compound & symmetry & case & functional & remark & result & experimental value \\
\hline
rhombohedral Cd3ZnSe2Te2 & #160 & - & DFT (PBEsol) & - & single-crystal elastic constant C33 80.93 GPa; single-crystal elastic constant C44 14.41 GPa; ν_H 0.346; polycrystalline longitudinal sound velocity 3.517 km/s; aggregate shear-wave velocity V_S 1.708 km/s; Debye temperature from elastic constants 184.7 K & - \\
cubic NaRa2ReO6 & #225 & - & MS-PBEl & - & computed band-gap energy 2.13 eV & - \\
rhombohedral Y8Te3 & #166 & - & optB88-vdW & - & computed band-gap energy 0.00 eV & - \\
Co3PtCu2 & Amm2 & - & DFT (PBEsol) & - & V/N 11.6 Å^3/atom & - \\
orthorhombic Ta2WVS8 & #44 & under 0.5 GPa & r²SCAN+D3(BJ) & - & N(E) within ~0.4 eV of E_F 0.515 states/eV per atom & - \\
trigonal CaTiSeO6 & #162 & - & LAK & doubtful: it includes the strain energy of another functional's geometry & relative energy E_rel (reference: P312 ordering) 269.4 meV/atom & - \\
orthorhombic SnGe5Si2 & #25 & - & HSE06 hybrid DFT & - & computed band-gap energy 0.59 eV & - \\
hexagonal Co4RhNi & #187 & - & PET-OMat-S (machine-learned potential) & - & single-crystal elastic constant C44 85.89 GPa; ν_H 0.248; polycrystalline longitudinal sound velocity 5.650 km/s; aggregate shear-wave velocity V_S 3.270 km/s; Debye temperature from elastic constants 478.6 K & - \\
monoclinic Cd3S2Te & #8 & P1 atomic arrangement & B1WC & - & computed band-gap energy 1.33 eV & - \\
monoclinic TlInSe & #12 & +1.5% equibiaxial strain in (001) & DFT-LDA & - & N(E) within ~0.2 eV of E_F 0.232 states/eV per atom & - \\
orthorhombic Zr3Ti2Si3 & #63 & -0.5% equibiaxial strain in (100) & r2SCAN meta-GGA & - & N(E) within ~0.4 eV of E_F 0.762 states/eV per atom & - \\
cubic SrPtGa & #198 & - & DFT (PBEsol) & - & reflectivity at 589 nm 48.77 %; 589 nm refractive index 2.471; imaginary part of the refractive index at 589 nm 2.692; 193 nm refractive index 1.437; imaginary part of the refractive index at 193 nm 1.430 & - \\
hexagonal ScP & #187 & - & rSCAN & - & N(E) within ~0.2 eV of E_F 0.104 states/eV per atom & - \\
tetragonal Ba2ScTaO6 & #123 & uniaxial [001] strain of -1% & DFT (PBEsol) & doubtful & average electronic part of the relative permittivity 5.181; zero-frequency electronic refractive index (directional average) 2.276 & - \\
rhombohedral CsGdS2 & #166 & - & HSE06 hybrid DFT & - & net magnetic moment μ 1.75 μB per atom & - \\
tetragonal TiCu2Al & #123 & - & r²SCAN+SOC & - & net magnetic moment μ 0.23 μB per atom & - \\
cubic MgScIr4 & #216 & - & DFT (PBEsol) & - & lowest Γ-point phonon frequency excluding acoustic modes (imaginary reported as negative) -33.69 cm-1 & - \\
monoclinic InGa2Se3 & #12 & - & PET-OMAD-S+D3(BJ) (machine-learned potential) & without LO-TO splitting & highest-frequency Γ mode without LO–TO splitting 277 cm-1 & - \\
triclinic FeTeCl7 & #1 & under 4 GPa & r²SCAN+D3(BJ) & - & computed band-gap energy 1.55 eV & - \\
tetragonal CuMg5 & #123 & - & r²SCAN+SOC & doubtful: it includes the strain energy of another functional's geometry & formation energy -0.01 eV/atom & - \\
delta′-Ti2N & - & uniaxial [001] strain of -1.2% & WC & - & V/N 12.3 Å^3/atom & unstrained Ti2N (I41/amd): volume 12.58 Å³/atom (diffraction) \\
orthorhombic Ni3AgCu2Al2 & #47 & lattice parameters set to Pt3AgCu2Al2 values & HSE06 hybrid DFT & - & N(E) within ~0.2 eV of E_F 0.264 states/eV per atom; arithmetic mean of the Voigt and Reuss shear moduli 40.41 GPa; Hill-averaged Young's modulus 101.8 GPa; ν_H 0.260; polycrystalline longitudinal sound velocity 4.270 km/s; aggregate shear-wave velocity V_S 2.432 km/s & - \\
tetragonal CoPt5 & #123 & - & PBEsol+DMFT & - & largest long-lived d-shell local moment in the paramagnetic state 1.365 μ_B; maximum instantaneous local moment of a d shell 1.817 μ_B; m*/m_band 1.943 & - \\
trigonal KPtO6I & #149 & - & DFT (PBEsol) & - & c lattice constant 5.996 Å; calculated density 5.415 g/cc & - \\